Computed values

tetragonal CuHg2AlS4 (I-42m); DFT (PBEsol) (remark: without LO-TO splitting); highest phonon wavenumber at q = 0 (without LO–TO splitting): 407 1/cm
trigonal In2Al2NSb3 (P3m1); DFT (r2SCAN) (remark: without LO-TO splitting); highest phonon wavenumber at q = 0 (without LO–TO splitting): 513 1/cm
Cr3N (P6322), -3% biaxial strain in the (0001) plane; DFT (PBEsol) (remark: without LO-TO splitting); highest phonon wavenumber at q = 0 (without LO–TO splitting): 760 1/cm
rhombohedral Ba2CoGa (R3m), ε_[11-20] = +1%, uniaxial; PET-OMat-S (machine-learned potential) (remark: without LO-TO splitting); highest phonon wavenumber at q = 0 (without LO–TO splitting): 177 1/cm
Li2S (Pnma), -0.5% biaxial strain in the (100) plane; DFT (r2SCAN) (remark: without LO-TO splitting); highest phonon wavenumber at q = 0 (without LO–TO splitting): 476 1/cm [lab value: unstrained Li2S (Fm-3m): highest zone-centre phonon 373 cm⁻¹ (powder, Raman spectroscopy)]
orthorhombic Y2HfTi3Ir4 (C222), ε_[100] = +0.8%, uniaxial; DFT (r2SCAN) (remark: without LO-TO splitting); highest phonon wavenumber at q = 0 (without LO–TO splitting): 320 1/cm
tetragonal Cs3AuBr2 (I4/mmm); MACE-MPA-0 (machine-learned potential) (remark: without LO-TO splitting); highest phonon wavenumber at q = 0 (without LO–TO splitting): 76 1/cm
Pd2AuZn3 (P4/mmm), +1.5% biaxial strain in the (001) plane, other dimensions held; DFT (PBEsol) (remark: without LO-TO splitting); highest phonon wavenumber at q = 0 (without LO–TO splitting): 192 1/cm
orthorhombic TiMoCo2 (Cmmm); MACE-MPA-0 (machine-learned potential) (remark: without LO-TO splitting); highest phonon wavenumber at q = 0 (without LO–TO splitting): 239 1/cm
Pb3SnO6 (R-3); DFT (LDA) (remark: without LO-TO splitting); highest phonon wavenumber at q = 0 (without LO–TO splitting): 646 1/cm
tetragonal SrLi2SiTe4 (I-42m), (001) biaxial strain, ε = +0.8%; DFT (PBEsol) (remark: without LO-TO splitting); highest phonon wavenumber at q = 0 (without LO–TO splitting): 349 1/cm
monoclinic CsRbK2I4 (P2/m); WC (remark: without LO-TO splitting); highest phonon wavenumber at q = 0 (without LO–TO splitting): 125 1/cm